Calculated properties

LuGaB₂O₆ in R3̄ by PET-OMAD-S (machine-learned potential) -> G_VRH 68.68 GPa, Hill-averaged Young's modulus 178.4 GPa, Γ-point frequency of the computational cell's topmost phonon branch 1206 1/cm, ΔE_mix vs. R3̄c LuBO₃ and R3̄c GaBO₃ -5.089 meV/atom, isotropic Poisson ratio (VRH) 0.299, longitudinal wave velocity of the polycrystalline aggregate 6.310 km/s
Ag₂BrCl in Cmmm by AM05 (remark: doubtful) -> mean electronic dielectric constant ε∞ 4.181, long-wavelength index of refraction (isotropic average) 2.045
NaBrCl₂ in R3̄m by DFT-PBEsol -> electron effective mass m* 0.85 m0
tetragonal SrRuO₃ in I4/mcm, +1% biaxial strain parallel to (110), zero out-of-plane strain by DFT (LDA) -> density of states within about 0.2 eV of the Fermi energy 0.673 states/eV per atom, degree of spin polarisation around EF -9.61 %, maximum site-projected spin moment 0.964 Bohr magnetons; vs experiment: unstrained SrRuO3 (Pnma): ordered moment = 1.4 μB (for Ru, neutron powder diffraction)
SnSi₃Ge₆ in Cm by hybrid DFT (HSE06) -> average volume per atom 23.1 A^3/atom
intermetallic Co₂Fe in C2/c, +1.2% strain applied along the [010] axis by DFT-PBEsol -> longest Co–X distance (X = first-shell neighbor) 2.531 angstrom, average strain perpendicular to the loading direction -0.416 %
Cr₃Mo₂WB₆ (chromium molybdenum tungsten boride) in C2 by rev-vdW-DF2 (remark: doubtful: it includes the strain energy of another functional's geometry) -> E_form -0.46 eV atom⁻¹
Zn₃Pb₃Se₅Te in P3m1, in the Zn₃Hg₃Se₅Te lattice by PET-OMAD-S (machine-learned potential) (remark: without LO-TO splitting) -> highest Γ-point phonon frequency 233 1/cm